Simulation summary

V5Te8 (space group C2/m, no. 12); r²SCAN (remark: doubtful: it includes the strain energy of another functional's geometry); E_f: -0.52 eV atom⁻¹
IrCo5Ni (space group Cmmm, no. 65); MACE-MPA-0 (machine-learned potential); G_VRH: 111.6 GPa; E_Hill: 286.3 GPa; highest zone-center phonon frequency of the computed cell: 221.9 cm-1; ΔE vs. I4mm order: -31.74 meV/atom; Voigt-Reuss-Hill Poisson ratio ν_VRH: 0.283; longitudinal sound speed in the polycrystalline material: 5.727 km/s
Hg2Be3Se3Te2 (space group Cm, no. 8); HSE; calculated bandgap energy: 1.30 eV
lithium oxide (space group Pnma, no. 62), P = 4 GPa; rigid-ion Morse (force field); volume: 7.5 A^3/atom; vs experiment: Li2O (Fm-3m) at ambient pressure: volume = 8.22 Å³/atom (diffraction)
BaSr2Li4 (space group Immm, no. 71); PET-OMat-S (machine-learned potential); bulk modulus K: 11 GPa
NbZr2Se3Te2S (space group Cm); DFT-LDA; calculated bandgap energy: 0.00 eV
LiGaSTe (space group Cc, no. 9); HSE; theoretical density: 3.985 g/cm³; average nearest-neighbor distance ⟨dNN⟩: 2.417 Å; a: 8.442 Å; b-axis length: 8.476 Å; lattice parameter c: 6.781 Å; lattice angle β of the conventional cell: 125.7 °
FeHf2Si2 (space group Immm, no. 71); TM (remark: doubtful: it includes the strain energy of another functional's geometry); E_f: -0.89 eV atom⁻¹
Ti6In6P2N (space group C2/m, no. 12); GGA-PBEsol; near-Fermi-level density of states (DOS, window half-width ≈ 0.4 eV): 0.586 states/eV per atom
Tl2MnSiS4 (space group I-42m); GGA-PBEsol; net magnetic moment μ: 0.00 μB/atom
ZrTi2Pt2NiGe3 (space group P1, no. 1), 56% unlike-species pairs, P1 ordering; r²SCAN; E_f: -0.92 eV atom⁻¹
In3Al3Sb2As4 (space group P3m1, no. 156); GGA-PBEsol; median optical transition energy: 3.375 eV
Ag5Pt5Sn2 (space group Pmmm, no. 47); r²SCAN; E_f: -0.11 eV atom⁻¹
Zn3InBiSe6 (space group R3, no. 146), in the unit cell of Zn3TlInSe6; TASK; calculated bandgap energy: 2.14 eV
C18H16Cl2N4Pd (space group P-1, no. 2), P = 1 GPa; HSE06+D3; calculated bandgap energy: 4.20 eV
Co2Ru4Ni6Cu3 (space group C2/m, no. 12), uniaxial [010] strain of -0.75%; r²SCAN; near-Fermi-level density of states (DOS, window half-width ≈ 0.4 eV): 0.935 states/eV per atom; near-EF spin polarization: -29.29 %; maximum atom-resolved spin moment: 1.674 μB
C12H8N2O4 (space group P-1), at 1 GPa; PBEsol+D3(BJ) (remark: doubtful); hole eff. mass (directional harmonic avg.): 5.092 m0
Pt3Cu4Sn (space group C2/m, no. 12); GGA-PBEsol; volume: 13.9 A^3/atom
Mg2ZnTe3 (space group Immm); DFT-LDA; near-Fermi-level density of states (DOS, window half-width ≈ 0.2 eV): 0.289 states/eV per atom
AuAlSiSe4 (space group I-4); SCAN; E_f: -0.53 eV atom⁻¹
TiCo2NiSi5 (space group P3m1), -0.8% uniaxial strain along [11-20]; GGA-PBEsol; calculated bandgap energy: 0.00 eV
LaRuSn (space group P4/nmm, no. 129); HSE; E_f: -0.67 eV atom⁻¹
CsSn2Br5 (space group I4/mcm, no. 140), uniaxial [110] strain of -1.5%; r²SCAN (remark: doubtful); effective mass of electrons: 0.41 m0
GeBi2Te4 (space group R-3m), +2% biaxial strain in the (10-10) plane; vdW-DF-C09; volume: 32.5 A^3/atom; vs experiment: unstrained GeBi2Te4 (R-3m): volume = 29.61 Å³/atom (diffraction)